{"formula": "BaNiO3-type barium zirconium selenide", "xc": "DFT (PBEsol)", "volume [Å³/atom]": 28}
{"formula": "Ba2 O6 Ti1 Zr1", "sg": "P4/mmm, no. 123", "case": "8 GPa", "xc": "DFT (PBEsol)", "volume [Å³/atom]": 13}
{"formula": "B4 Th1 V1", "sg": "Cmmm, no. 65", "xc": "SevenNet-0 (machine-learned potential)", "volume [Å³/atom]": 11}
{"formula": "scheelite-type hafnium germanate", "case": "uniaxial strain ε = -0.5% along [100]", "xc": "DFT (PBE)", "volume [Å³/atom]": 11, "lab value": "unstrained HfGeO4 (I41/a): volume 10.34 Å³/atom (diffraction)"}
{"formula": "Al1 In1 N4 Sc2", "sg": "P2/m, no. 10", "xc": "DFT (PBEsol)", "volume [Å³/atom]": 11}
{"formula": "shandite-type Ni3Pb2Se2", "sg": "R-3m", "case": "+1.5% biaxial strain in the (10-10) plane", "xc": "MACE-MPA-0 (machine-learned potential)", "volume [Å³/atom]": 20, "lab value": "unstrained Ni3Pb2Se2 (R-3m): volume 18.59 Å³/atom (diffraction)"}
{"formula": "AlBP2", "sg": "P3m1", "xc": "DFT (PBE)", "volume [Å³/atom]": 16}
{"formula": "ScBAs2", "sg": "P3m1", "xc": "DFT-LDA", "volume [Å³/atom]": 17}
{"formula": "Ag1 La3", "sg": "P6₃/mmc, no. 194", "xc": "PET-MAD-S 1.6 (machine-learned potential)", "remark": "doubtful: it relaxed to a cell whose proportions differ from the given one's by over 8%", "volume [Å³/atom]": 30}
{"formula": "Mo2 S3 Se5 W2", "sg": "P3m1, no. 156", "case": "6 GPa", "xc": "PBE+D3(BJ)", "volume [Å³/atom]": 17}
{"formula": "ordered Mg₀.₅Zn₀.₅O", "sg": "P6̄m2, no. 187", "case": "under biaxial strain of -0.75% in the (101̄0) plane", "xc": "SevenNet-l3i5+D3(BJ) (machine-learned potential)", "volume [Å³/atom]": 11}
{"formula": "In1 N2 Y1", "sg": "R3̄m, no. 166", "xc": "DFT (PBE)", "volume [Å³/atom]": 14}
{"formula": "Al1 Bi2 Co1 O6", "sg": "Pmm2, no. 25", "case": "under biaxial strain of -2.4% in the (001) plane", "xc": "rev-vdW-DF2", "remark": "not the ground state", "volume [Å³/atom]": 12}
{"formula": "Cd1 Se2 Sn1", "sg": "P4/mmm, no. 123", "case": "uniaxial strain ε = -2.4% along [001]", "xc": "PET-OMAD-S (machine-learned potential)", "volume [Å³/atom]": 24}
{"formula": "ordered Si₀.₅Ge₀.₅", "sg": "P1, no. 1", "case": "10 GPa", "xc": "SevenNet-0 (machine-learned potential)", "remark": "doubtful", "volume [Å³/atom]": 18}
{"formula": "cubic SrF2", "sg": "Fm-3m", "case": "at 4 GPa", "xc": "r2SCAN meta-GGA", "volume [Å³/atom]": 15, "lab value": "SrF2 (Fm-3m) at ambient pressure: volume 16.26 Å³/atom (diffraction)"}
{"formula": "Cd4 Hg2 Se3 Te3", "sg": "P3m1, no. 156", "xc": "r2SCAN+D3(BJ)", "volume [Å³/atom]": 32}
{"formula": "Co1 Ni2 Ru1 Si8", "sg": "P2/m, no. 10", "case": "under biaxial strain of -2% in the (001) plane", "xc": "PET-OMat-S (machine-learned potential)", "volume [Å³/atom]": 14}
{"formula": "zinc-blende ZnS", "xc": "r2SCAN meta-GGA", "volume [Å³/atom]": 20, "lab value": "volume 19.84 Å³/atom (diffraction)"}
{"formula": "C3 Nb1 Ta1 Ti1", "sg": "P3m1, no. 156", "xc": "DFT (PBE)", "volume [Å³/atom]": 11}
{"formula": "Be1 F6 Gd1 K1", "sg": "P2₁/m, no. 11", "xc": "PBE+U", "volume [Å³/atom]": 14}
{"formula": "Sc3Al2N5", "sg": "C2/m", "xc": "DFT (PBE)", "volume [Å³/atom]": 10}
{"formula": "rutile germanium(IV) oxide", "sg": "P4₂/mnm, no. 136", "case": "uniaxial strain ε = +1.6% along [100]", "xc": "DFT-LDA", "volume [Å³/atom]": 9, "lab value": "unstrained GeO2 (P42/mnm): volume 9.23 Å³/atom (diffraction)"}
{"formula": "hexagonal dinickel silicide", "xc": "r2SCAN meta-GGA", "volume [Å³/atom]": 11, "lab value": "volume 10.22 Å³/atom (diffraction)"}
{"formula": "Pt1 Zn1 Zr4", "sg": "C2/m, no. 12", "case": "under biaxial strain of +2% in the (001) plane", "xc": "PW91", "volume [Å³/atom]": 21}
{"formula": "Fe1 Pt3", "sg": "C2/m, no. 12", "xc": "EAM (force field)", "volume [Å³/atom]": 14, "lab value": "Fe1 Pt3 (Pm-3m): volume 14.42 Å³/atom (diffraction)"}
{"formula": "Ga1 O3 Sc1", "sg": "Cm, no. 8", "xc": "DFT (PBEsol)", "volume [Å³/atom]": 11}
{"formula": "As1 Ga4 N3", "sg": "P4̄3m, no. 215", "xc": "SCAN", "volume [Å³/atom]": 14}
{"formula": "CaMgFeH6", "sg": "F-43m", "case": "+1.5% biaxial strain in the (110) plane", "xc": "DFT (PBE)", "volume [Å³/atom]": 9}
{"formula": "L10 CoPd", "case": "under biaxial strain of +1% in the (001) plane", "xc": "DFT (PBEsol)", "volume [Å³/atom]": 13}
{"formula": "CsCl-type SiRu", "case": "under biaxial strain of +1.6% in the (001) plane", "xc": "AM05", "volume [Å³/atom]": 13}
{"formula": "CuAu-ordered GaP₀.₅As₀.₅", "case": "under biaxial strain of +1% in the (001) plane", "xc": "GFN1-xTB (tight binding)", "volume [Å³/atom]": 23}